Simulation summary

CaAuAs (P31m), neutral Au vacancy, 27-atom cell, from the pure elements by MACE-MPA-0 (machine-learned potential) => formation energy 0.26 eV
tetragonal CdZnSe₂ (I-42d, #122), neutral cadmium-on-zinc antisite, supercell size: 32 atoms by HSE06 => calculated widest gap near the Fermi level 1.812 eV, calculated gap between filled and empty levels 1.812 eV; vs experiment: undoped CdZnSe2 (alloy, F-43m): band gap = 2.1 eV (experimental value quoted from Adachi's 2009 compilation)
Ta4PtNi (P4/mcc), (101) surface, 5.9 Å film by HSE06 (remark: doubtful: it includes the strain energy of another functional's geometry) => surface energy 2.86 J/m²
monoclinic Sc₂CuGa₂ (C2/m, #12), (010) surface, 8.2 Å slab by HSE06 => work function 3.88 eV
orthorhombic HfFe₂Ni₃ (Imm2, #44) by HSE12s (remark: doubtful: the cell isn't fully relaxed) => magnetic moment 1.41 μB per atom
monoclinic Rh₄CoNi₅ (C2/m, #12), (110) surface, 10.5 Å slab by PBEsol => density of states within about 0.2 eV of the Fermi level 1.685 states/eV per atom, spin polarisation near the Fermi level -18.38 %, largest spin moment on one atom 1.873 μB
hexagonal Zr₆RhAl₂ (P-62m, #189), neutral aluminum monovacancy, 27-atom supercell, referenced to the pure elements by HSE06 (remark: doubtful: it includes the strain energy of another functional's geometry) => formation energy 3.12 eV
M'-type lutetium tantalate by r²SCAN+rVV10 => calculated widest gap near the Fermi level 4.633 eV, calculated gap between filled and empty levels 4.633 eV
tetragonal Sc₄NiCu₃ (P4/mmm, #123), (110) surface, 9.0 Å slab by PBEsol => density of states within about 0.2 eV of the Fermi level 0.897 states/eV per atom
orthorhombic silicon disulfide (Ibam, #72), vanadium substituting for silicon, site fraction 1/12 by r²SCAN+D3(BJ) => lattice constant a 5.436 Å, lattice constant b 9.708 Å, lattice constant c 5.523 Å, mean distance from the doped site to its 4 nearest neighbours 2.209 Å, change in volume per atom 0.082 %
triclinic Sr₃PdGa₃ (P-1, #2), neutral strontium monovacancy (next to 5 Ga and 3 Pd), 28-atom supercell, referenced to the pure elements by r2SCAN => formation energy 2.22 eV
rhombohedral K₄CdBr₆ (R-3c, #167), neutral cadmium monovacancy, supercell size: 44 atoms by r2SCAN => net spin moment of the cell 2 μB, largest spin moment on one atom 0.202 μB
Sb2AsS2 (C2/m), Mo substituting for Sb (3-fold site), 1 in 12 by r2SCAN (remark: doubtful: it includes the strain energy of another functional's geometry) => substitution energy 1.34 eV
monoclinic RhNbO₄ (P2/c, #13), (001) surface, 7.7 Å slab by HSE06 => surface energy 1.55 J/m²
cubic RuPdAs (F-43m, #216), (110) surface, 6.1 Å slab by r²SCAN+SOC => density of states within about 0.2 eV of the Fermi level 0.775 states/eV per atom
Rb2CdSbH (P21/m), (010) surface, 7.1 Å film by PBEsol => surface energy 0.29 J/m²
Ti4P3 (I-43d), neutral P vacancy, 28-atom cell by r²SCAN+rVV10 => density of states within about 0.4 eV of the Fermi level 0.590 states/eV per atom
monoclinic BaHf₂O₅ (C2/m, #12), sulfur substituting for oxygen (site 5 of 8), site fraction 1/30 by PBEsol => calculated widest gap near the Fermi level 2.825 eV, calculated gap between filled and empty levels 2.825 eV
monoclinic KCuH₂ (C2/m, #12), neutral copper monovacancy, supercell size: 32 atoms by rMS-RPBEl (remark: doubtful: the moment doesn't fit the electron count, so bands are partly filled on this k-mesh) => calculated widest gap near the Fermi level 1.584 eV, calculated gap between filled and empty levels 0.000 eV
orthorhombic MgVO₃ (Cmcm, #63) by PET-OMat-S (machine-learned potential) => volume 14.5 Å³ per atom; vs experiment: MgVO3 (Cmmm): volume = 13.88 Å³/atom (diffraction)
orthorhombic Mg₂Ir₂LiZn₃ (C222, #21) by PBEsol => volume 14.2 Å³ per atom
orthorhombic InGaSe₂ (Pmm2, #25), two-dimensional crystal, 1L by LDA (remark: doubtful: it includes the strain energy of another functional's geometry) => formation energy -0.48 eV per atom
RhAg2F8 (C2/m), (100) surface, 9.6 Å film by HSE06 (remark: doubtful) => work function 7.71 eV
ScNb2Si2 (P4/mbm), (100) surface, 10.3 Å film by r²SCAN+D3(BJ)-ATM => surface energy 2.94 J/m²